Calculated properties

Calculations on CuCrTe2 (R-3m, #166) with PBEsol+DMFT yield a calculated band-gap energy of 0.0 eV.

With rev-vdW-DF2, we obtain for CuS2C2O6F6 (P-1, #2) (under uniaxial strain of -1.5% in the [010] direction) a cell volume per atom of 12 Å³/atom. When unstrained CuS2C2O6F6 (P-1) is measured, the volume is 13.02 Å³/atom (diffraction).

Calculations on WSi2 (Pnma, #62) (+1.6% equibiaxial strain in (001)) with mBEEF yield a calculated band-gap energy of 0.0 eV. When WSi2 (hexagonal, P6222) is measured, the band gap is 0.4 eV (film, resistivity vs temperature).

With revTPSS, we obtain for Mo3Co4Ni5 (P4/mmm, #123) (under uniaxial strain of -0.75% in the [110] direction) an electronic density of states near the Fermi level (within about 0.4 eV) of 1.301 states/eV per atom.

With hybrid DFT (HSE06), we obtain for Y2CoWO6 (R-3, #148) a largest atomic spin magnetic moment of 2.020 Bohr magnetons.

With B3LYP, we obtain for Ca4SiGeO8 (Cmmm, #65) a calculated Eg^dir of 6.218 eV.

Calculations on CrFe2S4 (Cm, #8) with DFT-PBEsol yield an E_f of -0.6 eV/atom.

Calculations on Sc6BC (P2/m, #10) (-0.8% equibiaxial strain in (001)) with DFT (r2SCAN) yield a cell volume per atom of 20 Å³/atom.

With DFT (r2SCAN), we obtain for tetragonal scheelite BiVO4 (+0.8% equibiaxial strain in (001)) a cell volume per atom of 13 Å³/atom. In experiments on unstrained BiVO4 (Pbcn), the volume is 13.51 Å³/atom (diffraction).

Calculations on MoIr (R-3m, #166) with PET-OMAD-S (machine-learned potential) yield an E_f of -0.1 eV/atom.

With DFT-PBEsol, we obtain for Al4PBiSb2 (I-42m) a conduction-band effective mass of 0.12 mₑ.

With DFT (LDA), we obtain for BaGe3Te4 (Pm, #6) a conduction-band effective mass of 0.28 mₑ.

With DFT-PBEsol, we obtain for Si2CN4 (Aea2, #41) (under uniaxial strain of -0.5% in the [010] direction) (remark: doubtful) a hole effective mass (harmonic mean over directions) of 1.892 mₑ.

With DFT (LDA), we obtain for V2CrMo (P4/mmm) a θD^el of 445.0 K.

Calculations on TaAs (I41md) (+2% uniaxial strain along [100]) with DFT (r2SCAN) yield a unit-cell edge length c of 11.67 Å, a density of 12.17 g/cm³, a mean nearest-neighbour distance of 2.613 Å, a shortest As–neighbor distance in the first coordination shell of 2.605 Å, a longest As bond length in the first coordination shell of 2.629 Å and a ⟨ε⊥⟩ of -0.714 %. Measurements on unstrained TaAs (body-centred tetragonal, I41md) find a = 3.437, c = 11.656 Å (earlier structural studies).

Calculations on ScGaAl2N4 (C2/m, #12) with DFT (r2SCAN) yield a calculated band-gap energy of 2.3 eV.

Calculations on C7H9NO6S (P-1) (at 1 GPa) with rVV10 (remark: without LO-TO splitting) yield a highest phonon wavenumber at q = 0 (without LO–TO splitting) of 3141 cm⁻¹.

With r2SCAN+D3(BJ), we obtain for Hf2Pt2S3Se5 (P3m1) (at 2 GPa) a ΔV/V of -4.969 %.

Calculations on Pt4Rh (I4/m, #87) with DFT-PBEsol yield an electronic density of states near the Fermi level (within about 0.2 eV) of 1.840 states/eV per atom.

Calculations on Li2CaAg2Sb2 (R-3m, #166) with hybrid DFT (HSE06) yield a calculated band-gap energy of 0.0 eV.

Calculations on MoSe2 (R-3m, #166) with hybrid DFT (HSE06) yield a calculated band-gap energy of 0.0 eV. When MoSe2 (2H, P63/mmc) is measured, the band gap is 1.1 eV (bulk, indirect).

With DFT (r2SCAN), we obtain for Ca2SnO4 (Fddd, #70) (constrained to the Sr2SnO4 lattice) a mean nearest-neighbour distance of 2.124 Å and a mean bond length between the Ca site and its 6 nearest neighbours of 2.551 Å.

Calculations on Ge3Si4C5 (P3m1) with DFT-PBEsol yield an E_f of 0.6 eV/atom.

Calculations on Mn2AgSnTe4 (I-42m, #121) with DFT (r2SCAN) yield a cell volume per atom of 33 Å³/atom.

Calculations on HfPtO4 (I41md) with DFT-PBEsol yield a hole effective mass (harmonic mean over directions) of 1.523 mₑ, a G_VRH of 81.80 GPa, a VRH Young's modulus of 220.3 GPa, a C11 of 459.9 GPa and a C12 of 25.17 GPa.

Calculations on Sr3MoSe6 (C2/m, #12) with DFT (r2SCAN) yield a density of 4.672 g/cm³, a mean nearest-neighbour distance of 2.704 Å, an a-axis length of 13.75 Å, a unit-cell parameter b of 6.296 Å, a unit-cell edge length c of 8.713 Å and a conventional unit-cell parameter β of 128.3 deg.

With vdW-DF-C09, we obtain for SnGeO4 (Cmmm) (+2.4% biaxial strain in the (100) plane, other dimensions held) (remark: doubtful: the gap is so narrow that the bands may be inverted) a conduction-band effective mass of 0.13 mₑ.

Calculations on RaSb2O6 (P-31m, #162) ((0001) biaxial strain, ε∥ = +3%, ε⊥ = 0) with DFT-PBEsol yield a strain energy Es of 24.35 meV per atom and an average in-plane stress (tensile positive) of 7.783 GPa.

Calculations on CdIn2HfO6 (P-6m2) with DFT (r2SCAN) yield a density of 7.390 g/cm³, a mean nearest-neighbour distance of 2.071 Å, an a-axis length of 3.540 Å, a unit-cell edge length c of 12.77 Å and a mean bond length between the In site and its 6 nearest neighbours of 2.280 Å.

With rSCAN, we obtain for CaPt2AlSn (P4/nmm) (+2% uniaxial strain along [110]) an electronic density of states near the Fermi level (within about 0.2 eV) of 0.514 states/eV per atom.

With hybrid DFT (HSE06), we obtain for SrTa4O11 (P6322, #182) (under 8 GPa) a calculated band-gap energy of 5.2 eV.

With HSE06+D3, we obtain for SeO2 (Pmc21, #26) ((010) biaxial strain, ε∥ = +2%, ε⊥ = 0) a calculated Eg^dir of 5.312 eV, a 50th-percentile optical transition energy of 9.088 eV, a strain energy Es of 2.187 meV per atom and an average in-plane stress (tensile positive) of 1.522 GPa.